Simulation summary

Experimentally, unstrained SrHfO3 (cubic perovskite, Pm-3m) has a band gap of 6.1 eV.
Q: What does DD-RSH-CAM give for SrHfO3 [R3c] (on the lattice of CaHfO3)?
A: The calculated band gap is 7.20 eV.

Task: estimate the HSE06 result for Ti2CuPdAl2 [C2/m] (on the lattice of Zr2CuPdAl2).
Answer: calculated band gap 0.00 eV

Q: What does HSE06 give for orthorhombic BaCu3O4 [#65] (remark: doubtful)?
A: The calculated band gap is 2.63 eV.

Q: What does HSE03 give for tetragonal BaPb2SrO4 [#123]?
A: The calculated band gap is 0.79 eV.

Q: What does HSEsol give for trigonal MgHgTe2 [#156] (at p = 3 GPa)?
A: The calculated band gap is 1.11 eV.

Q: What does HSE06+D3 give for monoclinic RhBr3 [#12]?
A: The calculated band gap is 2.62 eV.

Task: estimate the HSE06 result for cubic NaCdIrH6 [#216] (at p = 5 GPa).
Answer: calculated band gap 4.49 eV

In experiments on unstrained YCuO2 (phase not stated), the optical gap is 3.5 eV.
Task: estimate the GW (G0W0 from r2SCAN) result for hexagonal delafossite YCuO2 (+1% isotropic strain within the (0001) plane).
Answer: calculated band gap 3.64 eV

Task: estimate the HSE06 result for trigonal Ga2AlPN2 [#156].
Answer: calculated band gap 0.00 eV

Q: What does HSE06 give for orthorhombic InAl2N3 [#44] (+1.2% isotropic strain within the (001) plane)?
A: The calculated band gap is 2.95 eV.

Q: What does HSE06 give for rhombohedral SrIrGe2 [#166] (+2.25% isotropic strain within the (0001) plane)?
A: The calculated band gap is 0.00 eV.

Task: estimate the HSE06 result for monoclinic Ag2CdGeTe2Se2 [#5] (ε_biax = +1.5% in the (100) plane, all other strains zero).
Answer: calculated band gap 0.67 eV

Task: estimate the M08-SO result for Zr3SSe5 [P3m1] (at 4 GPa).
Answer: calculated band gap 2.73 eV

Task: estimate the HSEsol+SOC result for ScAs3Se4Te2 [Cm] (on the lattice of ScSb3Se4Te2).
Answer: calculated band gap 0.76 eV

Q: What does LDA give for tetragonal NbPt2Al [#123]?
A: The calculated band gap is 0.00 eV.

In experiments on BeS (F-43m), the band gap is 5.5 eV.
Q: What does PBEsol give for BeS [P42/mnm]?
A: The calculated band gap is 3.10 eV.

Q: What does HISS give for cubic CoZn [#221]?
A: The calculated band gap is 0.00 eV.

Task: estimate the PBEsol result for tetragonal Cu2InGaS4 [#121].
Answer: calculated band gap 0.24 eV

Q: What does HSE06 give for Ca3Sc2O6 [I4/mmm] (at 6 GPa)?
A: The calculated band gap is 4.54 eV.

Task: estimate the GW (G0W0 from r2SCAN) result for cubic TiPtSi [#216].
Answer: calculated band gap 1.37 eV

Task: estimate the HSE06 result for LaYGa2Ge2 [P-3m1].
Answer: calculated band gap 0.00 eV

Q: What does M06 give for In2AlP2As [P3m1]?
A: The calculated band gap is 2.08 eV.

Task: estimate the PBEsol+DMFT result for tetragonal CrRh4CuGa2 [#123] (at p = 5 GPa).
Answer: calculated band gap 0.00 eV

Task: estimate the HSE06 result for rhombohedral Mg2TiSnO6 [#146].
Answer: calculated band gap 4.91 eV

Task: estimate the BEEF-vdW result for trigonal W4STe7 [#156] (remark: doubtful: the gap is so narrow that the bands may be crossed or inverted).
Answer: calculated band gap 0.12 eV

Q: What does rMGGAC give for tetragonal BaYS2F [#123]?
A: The calculated band gap is 2.71 eV.

Task: estimate the PBEsol result for Sr2AgZn [P4/mmm].
Answer: calculated band gap 0.00 eV

Task: estimate the HSE06 result for monoclinic AlNbO4 [#13] (+2% isotropic strain within the (100) plane).
Answer: calculated band gap 4.58 eV

As measured, Ge0.9Sn0.1 (alloy, Fd-3m) has a smallest direct gap of 0.53 eV (film, 59 nm, 82 K, photovoltage spectroscopy).
Task: estimate the PBEsol result for tetragonal SnGe9 [#119].
Answer: calculated band gap 0.00 eV

Q: What does PBEsol+DMFT give for trigonal Cd2MnI6 [#162]?
A: The calculated band gap is 2.67 eV.

Experimentally, Ga0.5In0.5As (alloy) has a band gap of 0.8 eV (polycrystal, 100 K, direct, n = 5e16 to 2.5e18 cm-3, photoconductivity).
Q: What does PBEsol give for orthorhombic InGaAs2 [#26]?
A: The calculated band gap is 0.00 eV.

Q: What does vdW-DF-cx give for rhombohedral CoPdGe4 [#166]?
A: The calculated band gap is 0.00 eV.